Computed values

| crystal | symmetry | case | method | remark | result | expt. |
|---|---|---|---|---|---|---|
| CuHg₂InTe₄ | #8 | - | DFT (LDA) | - | E_form -0.2 eV per atom | - |
| CsKO₂Cl | #8 | - | HSEsol+SOC | - | DOS near E_F (about ±0.2 eV) 0.801 states/eV per atom | - |
| NbAu | Cmme | - | DFT-HSE06 | doubtful: it includes the strain energy of another functional's geometry | E_form -0.1 eV per atom | - |
| KO₃Cl phase II | - | - | DFT-r2SCAN | - | calculated smallest direct gap 5.586 eV | KO3Cl (P21/m): band gap 8.0 eV (reflection and photoemission yield spectra) |
| rocksalt NbC | #225 | shear strain of +5.4% between the [110] and [001] directions | DFT-r2SCAN | - | DOS near E_F (about ±0.2 eV) 0.355 states/eV per atom; average electron speed at the Fermi level 8.247 10⁵ m/s; strain energy 18.31 meV atom⁻¹; shear stress τ 9.794 GPa | - |
| Zr₂Zn₃In | #25 | - | DFT-HSE06 | - | Debye temperature from elastic constants 388.0 K | - |
| Cs₂KTl₃I₆ | #8 | - | SG4 | - | effective mass of electrons 0.38 m₀ | - |
| NbTa₂Mo | #216 | - | PBEsol+DMFT | - | largest screened d-shell local moment in the paramagnetic phase 0.107 Bohr magnetons; largest instantaneous d-electron local moment 1.756 Bohr magnetons; mass enhancement factor 1.048 | - |
| Sr₂Sb₂O₇ weberite | - | (001) in-plane biaxial strain of -2.4%, no out-of-plane cell relaxation | MACE-MPA-0 (machine-learned potential) | - | strain energy 17.37 meV atom⁻¹; avg. in-plane stress (+ = tension) -8.765 GPa | - |
| BaSrTe2 | R3m | - | DFT-r2SCAN | - | harmonic average of the effective mass of holes over crystal directions 0.409 m₀; E − E(P4/mmm) 47.97 meV atom⁻¹ | - |
| δ-NiIn | #221 | - | DFT-PBEsol | - | DOS near E_F (about ±0.4 eV) 0.489 states/eV per atom; frequency of the highest optical mode at Γ in the computed cell 204.5 cm^-1 | - |
| Na2InGaS4 | I-4 | - | DFT (LDA) | - | static dielectric constant 8 | - |
| ordered YIn₁.₅Al₁.₅ | #47 | - | DFT (LDA) | - | DOS near E_F (about ±0.2 eV) 0.409 states/eV per atom | - |
| Mo₆RhAl | #200 | - | DFT (LDA) | doubtful: the average over energy may be far from the value at the Fermi level itself, and can even change the other way | DOS near E_F (about ±0.2 eV) 0.954 states/eV per atom | - |
| Ta₂S₅ | #15 | - | r²SCAN+D3(BJ)-ATM | doubtful | average high-frequency dielectric constant 14.21; orientationally averaged refractive index in the long-wavelength limit 3.769 | - |
| ZrPtNi4 | F-43m | - | DFT-HSE06 | - | B_0 216 GPa | - |
| CdI2-type HfSe₂ | - | uniaxially strained by +1% along [0001] | r²SCAN+D3(BJ) | - | atomic volume 25 Å^3/atom | - |
| BaRuAs | #129 | biaxially strained by +1% in the (001) plane | DFT-HSE06 | - | DOS near E_F (about ±0.2 eV) 0.505 states/eV per atom; strain energy 2.584 meV atom⁻¹; avg. in-plane stress (+ = tension) 1.383 GPa | - |
| ordered BaZr₀.₅Ti₀.₅N₂ | #82 | constrained to the Ba₂HfZrN₄ lattice | DFT-r2SCAN | - | frequency of the lowest Γ-point optical mode (negative values denote imaginary frequencies) 78.32 cm^-1; average high-frequency dielectric constant 6.491; orientationally averaged refractive index in the long-wavelength limit 2.548; refractive index difference n_e − n_o -0.103 | - |
| ScAgO | #129 | - | DFT-HSE06 | - | E_form -2.1 eV per atom | - |
| NaClF₂ | #166 | - | DFT-PBEsol | - | frequency of the lowest Γ-point optical mode (negative values denote imaginary frequencies) 136.1 cm^-1; average high-frequency dielectric constant 2.279; orientationally averaged refractive index in the long-wavelength limit 1.510; refractive index difference n_e − n_o 0.338 | - |
| PbSe₂ | #140 | biaxially strained by +0.75% in the (001) plane | DFT-r2SCAN | - | strain energy 0.911 meV atom⁻¹; avg. in-plane stress (+ = tension) 0.720 GPa | - |
| NaC | #71 | - | HSE06+BSE | - | E_b (lowest direct exciton) 1.565 eV; lowest bright exciton energy 4.125 eV; refractive index at 589 nm including excitonic effects 1.829 | - |
| V5Ge | Cmmm | - | PET-OMat-S (machine-learned potential) | without LO-TO splitting | highest optical phonon frequency at Γ 311 cm^-1 | - |
| MgCd2ZnSe4 | R3m | - | DFT-PBEsol | - | harmonic average of the effective mass of holes over crystal directions 0.252 m₀; Voigt–Reuss–Hill shear modulus 17.02 GPa; VRH-averaged elastic modulus E 46.11 GPa; elastic tensor component C11 78.82 GPa; elastic tensor component C12 39.77 GPa | - |
| Nb₃Pd₂ | #139 | biaxially strained by +1.5% in the (001) plane | DFT-r2SCAN | - | frequency of the lowest Γ-point optical mode (negative values denote imaginary frequencies) 75.75 cm^-1 | - |
| RuPt₂AuAl₂ | #115 | - | PET-MAD-S 1.6 (machine-learned potential) | without LO-TO splitting | highest optical phonon frequency at Γ 344 cm^-1 | - |
| SnGe₅Se₅Te | #156 | - | DFT-r2SCAN | without LO-TO splitting | highest optical phonon frequency at Γ 207 cm^-1 | - |
| NaCl-type RbH | - | - | MVS | - | calculated E_g 3.7 eV | optical gap 4.91 eV (at an unstated temperature, by optical transmission) |
| ZnZr₃N₄ | #139 | constrained to the MgZr₃N₄ lattice | DFT-PBEsol | - | phonon resistivity ρ_ph perpendicular to c at room temperature 20.81 micro-ohm cm; phonon contribution to the c-axis resistivity at room temperature 52.22 micro-ohm cm; electron-phonon coupling strength λ 0.671; electron mean free path at room temperature 5.049 nm | - |
| LaLuAg₂Cu₂Zn₆ | #44 | biaxially strained by -1.6% in the (010) plane | DFT-r2SCAN | - | DOS near E_F (about ±0.4 eV) 0.423 states/eV per atom; strain energy 4.872 meV atom⁻¹; avg. in-plane stress (+ = tension) -2.930 GPa | - |
| Hf2NbC3 | P-3m1 | +1.6% uniaxial strain along [0001] | DFT (LDA) | - | atomic volume 12 Å^3/atom | - |